Calculated properties

I4NaY [#10] by an estimate of Ce³⁺'s light (r2SCAN+U ΔSCF and a learned potential's force constants, scaled to measurement) -> estimated energy of Ce³⁺'s 5d-4f emission 2.68 eV
GdLi$_3$I$_3$Br$_3$ [Cm] by an estimate of Ce³⁺'s light (r2SCAN+U ΔSCF and a learned potential's force constants, scaled to measurement) -> estimated energy of Ce³⁺'s 5d-4f emission 3.12 eV
HfBa$_2$O$_4$ [I4/mmm] by an estimate of Ce³⁺'s light (PBEsol ΔSCF and a learned potential's force constants, scaled to measurement) -> estimated energy of Ce³⁺'s 5d-4f emission 3.32 eV
Sr4Al6WO16 [I-43m] by an estimate of Ce³⁺'s light (r2SCAN+U ΔSCF and a learned potential's force constants, scaled to measurement) (remark: in a strongly distorted host) -> estimated energy of Ce³⁺'s 5d-4f emission 3.26 eV
Ba3Sc(CO3)F7 [Cmcm] by an estimate of Ce³⁺'s light (r2SCAN+U ΔSCF and a learned potential's force constants, scaled to measurement) -> estimated energy of Ce³⁺'s 5d-4f emission 4.13 eV
AlSrSiN$_3$ [P2$_1$] by an estimate of Ce³⁺'s light (r2SCAN+U ΔSCF and a learned potential's force constants, scaled to measurement) -> estimated energy of Ce³⁺'s 5d-4f emission 2.39 eV
CaHPO4 [P1] by an estimate of Ce³⁺'s light (r2SCAN+U ΔSCF and a learned potential's force constants, scaled to measurement) -> estimated energy of Ce³⁺'s 5d-4f emission 3.57 eV
Ga$_3$LaCaO$_7$ [Cmm2] by an estimate of Ce³⁺'s light (r2SCAN+U ΔSCF and a learned potential's force constants, scaled to measurement) -> estimated energy of Ce³⁺'s 5d-4f emission 3.12 eV
KGdCO$_3$F$_2$ [Fddd] by an estimate of Ce³⁺'s light (PBEsol ΔSCF and a learned potential's force constants, scaled to measurement) -> estimated energy of Ce³⁺'s 5d-4f emission 3.61 eV
Sr$_2$BN$_2$F [Pnma] by an estimate of Ce³⁺'s light (PBEsol ΔSCF and a learned potential's force constants, scaled to measurement) -> estimated energy of Ce³⁺'s 5d-4f emission 2.44 eV